Computed values

FeOF (iron oxyfluoride) (space group #74) by r²SCAN+U => E$_f$ -1.87 eV per atom
MgCN2 (space group R-3m) by DFT-HSE06 => E$_f$ -0.63 eV per atom [observed: formation enthalpy -61 kcal/mol (298 K)]
VCl$_2$·2H$_2$O (space group #12) by HSE06+D3 => E$_f$ -1.36 eV per atom
Ta-Os-Ir-Cu compound Ta$_3$Os$_2$Ir$_5$Cu$_{10}$ (space group #123) by DFT-PBE => E$_f$ -0.21 eV per atom
calcium manganese cobalt germanide CaMnCoGe$_2$ (space group #123) by DFT-PBE => E$_f$ -0.39 eV per atom
barium tantalum oxide Ba$_4$Ta$_2$O$_9$ (space group #194) by DFT-r2SCAN => E$_f$ -3.21 eV per atom
U$_2$BN (space group #164) by DFT-r2SCAN => E$_f$ -0.82 eV per atom
MgReO3 (space group R3c) by DFT-r2SCAN => E$_f$ -2.06 eV per atom
Na2Cu2IrO6 (space group C2/m) by DFT-r2SCAN => E$_f$ -1.08 eV per atom
Rb2Sn2BrF5 (space group Cm) by DFT-HSE06 => E$_f$ -2.34 eV per atom
Na2AgHg (space group F-43m) by DFT-r2SCAN => E$_f$ -0.11 eV per atom
Fr$_3$Ra$_2$SbBr$_4$ (space group #166) by r²SCAN+rVV10 => E$_f$ -1.82 eV per atom
BaMnFeOSe$_2$ (space group #11) by DFT-r2SCAN => E$_f$ -1.60 eV per atom
Li$_2$SiF$_6$ (lithium fluorosilicate) (space group #162) by DFT-HSE06 => E$_f$ -3.24 eV per atom [observed: Li2SiF6 (P321): formation enthalpy -704.4 kcal/mol (298 K)]
orthorhombic dicalcium silicide by LAK => E$_f$ -0.47 eV per atom [observed: formation enthalpy -168 kJ/mol (powder, 298 K, Knudsen effusion mass spectrometry and microbalance)]
Bi$_2$MgSe$_2$S$_2$ (space group #166) by HSE06+D3 => E$_f$ -0.75 eV per atom
AuLi2K3Te3 (space group P6_3/mmc, No. 194) by DFT-PBE => E$_f$ -0.92 eV per atom
CrTe$_3$ (chromium tritelluride) (space group #148) by r²SCAN+rVV10 => E$_f$ -0.10 eV per atom
Sc-Pt-Hg-Sn compound Sc$_2$PtHgSn$_2$ (space group #115) by DFT-HSE06 => E$_f$ -0.86 eV per atom
SrLaCuPtO6 (space group R3) by DFT-r2SCAN => E$_f$ -1.96 eV per atom
Mg-Ti-Os-Sn compound MgTiOsSn (space group #216) by DFT-r2SCAN => E$_f$ -0.25 eV per atom
cesium nickel oxide Cs$_9$Ni$_8$O$_{17}$ (space group #2) by DFT-r2SCAN => E$_f$ -1.30 eV per atom
HfTa2B7 (space group C2/m) by DFT-r2SCAN => E$_f$ -0.72 eV per atom
CsKS (space group P4/nmm) by HSEsol => E$_f$ -1.15 eV per atom